Computed values

formula; symmetry; system; method; remark; result; experiment
rock-salt HfN; Fm-3m; -; GGA-PBE; -; volume per atom 11.7 Å³/atom; volume 11.53 Å³/atom (diffraction)
Ba2SrTi3O9; Cmmm; +1.6% [100] uniaxial strain; GGA-PBEsol; -; "hole eff. mass (directional harmonic avg.) 1.173 m₀; strain energy 2.639 meV atom⁻¹; uniaxial normal stress (compression negative) 4.517 GPa"; -
ilmenite-type CoMnO3; -; (0001) biaxial strain, ε = +0.8%; GGA-PBEsol; not the ground state; net magnetization 1.18 μB/atom; unstrained CoMnO3 (ilmenite, R-3): saturation moment per atom 0.144 μB (extrapolated to 0 K and infinite field)
2H-SiC; P63mc; started as wurtzite; r²SCAN; -; ΔE (vs. Pmma phase) -901.6 meV atom⁻¹; -
Ba4PbSn5O15; P4/mmm; -; MACE-MPA-0 (machine-learned potential); without LO-TO splitting; ω_max(Γ) 668 cm⁻¹; -
Li2TaNbO6; Fm-3m; -; GGA-PBEsol; -; heat of formation -2.58 eV per atom; -
In2Ga3N3As2; R3m; -; LDA; -; volume per atom 16.3 Å³/atom; -
Hf4S7Se; P3m1; (0001) biaxial strain, ε = -2.25%; r2SCAN+rVV10; -; volume per atom 21.9 Å³/atom; -